Formula	Space group	Case	Method	Remark	Calculated band gap [eV]	measured
LaZn2Ga3	P6/mmm	-	LDA (VWN)	-	0.00	-
LiBaTlSb₂	I4̄m2	-	LDA	-	0.00	-
Ga₂AlN₃	I4̄m2	+1.6% uniaxial strain along [110]	r²SCAN	-	2.83	Ga2AlN3 (alloy, P63mc): band gap 4.09 eV (film, photoluminescence peak)
Sr3STe2	I4/mmm	-	r²SCAN	-	2.17	-
CoB	P63/mmc	on the lattice of IrB	HSE	-	0.00	unstrained CoB (Pnma): band gap 0 eV (a metal, no gap)
Sc2MnNbO7	Cm	-	HLE17	-	1.44	-
BaMg₂Sb₂	I4/mmm	-	MS2	-	0.40	-
Ta₂NiIrPt₂Zn₂	C222	-	GGA-PBEsol	-	0.00	-
wolframite-type NiMoO₄	P2/c	-1% biaxial strain in the (001) plane	HSE	not the ground state	3.00	unstrained NiMoO4 (P2/c): band gap 1.7 eV (polycrystal, 295 K, optical reflectance edge)
CaZrF6	Fm-3m	on the lattice of CaTiF6	HSE	-	9.67	-
InAl2PAs2	I-4m2	on the lattice of GaAl2PAs2	HSE06@PBE	-	1.90	-
Mg₄AsPN₆	Cm	-	vdW-DF-cx	-	3.12	-
CaSnTi₂O₆	Amm2	-	LC-ωPBE	-	7.94	-
TiSnS₄	I4̄	on the lattice of HfSnS4	HSE	-	1.99	-
Sr₃Zn₂P₄	C2/m	on the lattice of Ba3Zn2P4	HSE	-	0.50	-
GaSe	P63/mmc	on the lattice of GaS	LDA (VWN)	-	0.96	unstrained GaSe (P63/mmc): band gap 1.94 eV (photoconductivity onset)
Rb₃NbSeTe₃	R3m	+1.2% biaxial strain in the (0001) plane	evGW0@r2SCAN	-	2.96	-
YSc2GaN4	R3m	-	GGA-PBEsol	-	0.44	-
YCuSi	Cmcm	-	BEEF-vdW	-	0.00	-
Cu₂In₄SbPSe₄	C222	-	HSE	-	0.46	-
Pb₂SnGeP₄	I4̄	-	HSE	-	0.35	-
CsRb₂As	Fm3̄m	-	HSE12s	-	1.21	-
AuAlSSe	Pm	-	rVV10	doubtful: the gap is so narrow that the bands may be crossed or inverted	0.05	-
MnCoRuSn	Pmmm	-	HSE	-	0.00	-